| crystal | space group | system | lab value | functional | remark | result |
|---|---|---|---|---|---|---|
| Al2B2N3Sb | P3m1, #156 | under 10 GPa pressure | - | PET-OMAD-S (machine-learned potential) | - | V/N 10.5 Å³/atom |
| zinc-blende AlAs | F-43m, #216 | - | volume = 22.67 Å³/atom (diffraction) | r2SCAN | - | V/N 22.9 Å³/atom |
| WCo3 | P6_3/mmc, #194 | same cell size and shape as WRu3 | - | PW91 | - | near-Fermi-level density of states (DOS, window half-width ≈ 0.2 eV) 0.898 states/eV per atom; degree of spin polarisation around EF -9.06 %; largest single-site spin moment (m_max) 0.625 μ_B |
| Tl2ClI | Amm2 | -2.4% biaxial strain in the (001) plane, other dimensions held | - | rev-vdW-DF2 | - | strain energy Es 6.212 meV/atom; direction-averaged in-plane stress σip (positive for tension) -1.140 GPa |
| ε-TiH2 | - | - | volume = 7.25 Å³/atom (diffraction) | PBEsol | - | V/N 7.0 Å³/atom |
| Hf2ZrGeO8 | Amm2 | - | - | r2SCAN+rVV10 | doubtful | mh* (harmonic average over directions) 1.705 mₑ |
| FeCoPdNi | Pmmm, #47 | (100) biaxial strain, ε∥ = +3%, ε⊥ = 0 | - | PBEsol | - | near-Fermi-level density of states (DOS, window half-width ≈ 0.2 eV) 0.784 states/eV per atom; degree of spin polarisation around EF -59.11 %; largest single-site spin moment (m_max) 2.913 μ_B; strain energy Es 27.77 meV/atom; direction-averaged in-plane stress σip (positive for tension) 11.77 GPa |
| TiBr2 | - | 2D slab | - | LDA | - | mh* (harmonic average over directions) 1.519 mₑ |
| Sc2InN3 | Immm, #71 | +2.4% (001) biaxial strain | - | RPBE | - | strain energy Es 16.20 meV/atom; direction-averaged in-plane stress σip (positive for tension) 8.457 GPa |
| NiSi2 | Fm-3m | -1.5% uniaxial strain along [001] | - | LDA | without LO-TO splitting | maximum zone-center phonon frequency (no LO-TO splitting) 354 cm^-1 |
| V2CdP2 | P4mm, #99 | under 10 GPa pressure | - | PBEsol | - | V/N 16.1 Å³/atom |
| MoFe2Al | I4/mmm | +1.5% biaxial strain in the (001) plane | - | EAM (force field) | - | V/N 13.8 Å³/atom |
| ZrTiSi2 | Pmn2_1, #31 | - | - | revPBE | - | near-Fermi-level density of states (DOS, window half-width ≈ 0.2 eV) 0.299 states/eV per atom |
| GeTiO4 | Cmmm, #65 | - | - | PBE | - | V/N 10.3 Å³/atom |
| SnMgO2 | - | 2D slab, +1.5% uniaxial strain along the shortest lattice vector | - | HSEsol | doubtful | ionization energy 4.39 eV |
| TiNb2MoCo8 | P-4m2, #115 | -2% (100) biaxial strain | - | PBE | - | V/N 12.1 Å³/atom |
| W4Cr3 | C2/m | - | - | MACE-MPA-0 (machine-learned potential) | without LO-TO splitting | maximum zone-center phonon frequency (no LO-TO splitting) 263 cm^-1 |
| InAlSb2 | P-4m2, #115 | - | - | PBE | - | V/N 33.3 Å³/atom |
| BiInSb2Te6 | - | sheet, +2.4% biaxial strain in its plane | - | PBE+D3 | doubtful | ionization energy 5.12 eV |
| AsSbSTe2 | - | 2D slab | - | HSE06 | doubtful | conduction band minimum below the vacuum level 4.65 eV |
| CaAgZn | C2/m, #12 | -1.5% (001) biaxial strain | - | PBEsol | - | a 10.40 Å; length of lattice vector b 4.484 Å; lattice constant c 7.219 Å; D_calc 5.656 g cm⁻³; average nearest-neighbor distance 2.753 Å; shortest Ca–X distance (X in the first shell) 3.086 Å |
| GaBN2 | P3m1, #156 | - | - | LDA | - | electron band mass 0.39 mₑ |
| Heusler TiCo2Sn | Fm-3m | - | volume = 13.96 Å³/atom (diffraction) | LDA | - | V/N 13.1 Å³/atom |
| NbMoSe4 | P-6m2, #187 | - | - | PBE | doubtful: it includes the strain energy of another functional's geometry | ΔHf -0.72 eV/atom |